First-principles data

Compound	Space group	Theory	Mean atomic volume [A^3/atom]	experiment
ZnMoTeO₆	P2₁2₁2, no. 18	r²SCAN	13.2	volume 13.16 Å³/atom (293 K, diffraction)
Ti3SnO8	Pmma	r2SCAN+U	12.0	-
Ti₃ZnC₂ MAX phase	-	r²SCAN	12.6	-
Ag₁₄RhI₃F₁₂	C2/m, no. 12	r²SCAN	16.4	-
Ta2WC3	P-3m1	r²SCAN	10.8	-
Li3InN2	Ia-3	r²SCAN	10.7	-
Pt₁₇Te₃₁	P3m1, no. 156	r2SCAN+rVV10	24.4	-
La5Y5Th5H4O20F6	Cm	HSE06	14.4	-
Na3SeF	P4/mbm	r²SCAN	17.8	-
Tm2Rh3Ge	R-3m	r²SCAN	17.1	-
Ra₂Ba₂O(O₂)₃	P4/nmm, no. 129	HSE06	18.3	-
BeSi₂As₂	I4̄m2, no. 119	r²SCAN	19.2	-
Sb2AsS2	C2/m	r2SCAN+D4	24.7	volume 24.04 Å³/atom (diffraction)
nickel orthoborate kotoite	-	r2SCAN+U	9.1	volume 9.07 Å³/atom (diffraction)
NaTl₁₁Pa₄F₃₂	Amm2, no. 38	PBE0	19.4	-
N₂H₈ThW₆S₂₀Br₈Cl₆	P1̄, no. 2	HSE06+D3	21.1	-
Ni8Zn3Ga3Sn10	R3m	OFR2	17.5	-
RuIr₄	I4/m, no. 87	r²SCAN	14.1	-
Cu₇Sn₆Bi₂	P3̄m1, no. 164	r²SCAN	20.1	-
Ac5InAs4	Cmcm	r2SCAN+rVV10	33.7	-
Ta₃Au₄	I4/mmm, no. 139	r²SCAN	17.4	-
Ba13Nb14O42	P-1	r²SCAN	13.8	-
Na3TaO4	Pmn21	r²SCAN	15.6	-
Li2Zn3SnS6	P-421m	r²SCAN	20.6	-
Eu₃IrC₄	C2/m, no. 12	r2SCAN+rVV10	17.2	-
Sr₂NiBi	Pnma, no. 62	PBEsol	29.8	-
Zr7N8	Cmcm	r²SCAN	12.7	-
Fe₅O₈	P2₁/c, no. 14	r2SCAN+U	10.1	-
ZnAl₂SiAs₄	Pmn2₁, no. 31	HSE06	22.3	-
HfTaSe₄	P2₁/m, no. 11	r2SCAN+rVV10	23.5	-
SnNb7V7SiO32	P1	r2SCAN+U	10.7	-
Cs₂Cu₃GaS₄	Ibam, no. 72	r²SCAN	22.3	-